Computed values

| crystal | symmetry | system | method | mean atomic volume [Å³/atom] | measured |
|---|---|---|---|---|---|
| monoclinic Al₂S₃ (aluminium sulphide) | C2/m, No. 12 | - | r2SCAN | 18.9 | - |
| orthorhombic Sn₁₁Ge₁₂TeO₄₈ | Cmmm, No. 65 | - | B3LYP | 11.0 | - |
| trigonal CaAl₂S₄ (calcium thioaluminate) | P-3m1, No. 164 | - | r²SCAN+rVV10 | 22.1 | - |
| monoclinic Co₃Ni₂Pt | C2/m, No. 12 | - | r2SCAN | 11.6 | - |
| monoclinic AlRhBr₂Cl₄ | C2/c, No. 15 | - | r²SCAN+rVV10 | 23.5 | - |
| 6H-strontium manganite | - | - | r²SCAN+U | 11.4 | - |
| triclinic As₂Se₃ (arsenic(III) selenide) | P-1, No. 2 | - | r²SCAN+D4 | 28.2 | As2Se3 (P21/c): volume = 25.62 Å³/atom (diffraction) |
| tetragonal Mg₄Sn₁₁Te₁₆ | P4/mmm, No. 123 | - | r²SCAN+rVV10 | 30.6 | - |
| trigonal Nd₂O₃ (neodymia) | P-3m1, No. 164 | ISPIN = 1 | r2SCAN | 15.5 | Nd2O3 (P321): volume = 15.35 Å³/atom (diffraction) |
| Ba9Ge3N10 | P63/m | - | r2SCAN | 21.9 | - |
| trigonal Na₂YScTe₄ | P-3m1, No. 164 | - | r²SCAN+rVV10 | 29.9 | - |
| monoclinic Rb₂Ta₂MoTeO₁₂ | C2, No. 5 | - | HSE06 | 15.3 | - |
| rhombohedral GaTaN₂ | R3m, No. 160 | - | r2SCAN | 11.0 | - |
| CuMoO4 | C2/c | - | r²SCAN+U | 16.5 | CuMoO4 (P-1): volume = 11.13 Å³/atom (diffraction) |
| orthorhombic PdAuPbP₂ | Cmcm, No. 63 | - | r2SCAN | 20.5 | - |
| rhombohedral ZrB (zirconium monoboride) | R-3m, No. 166 | - | r²SCAN+rVV10 | 13.8 | - |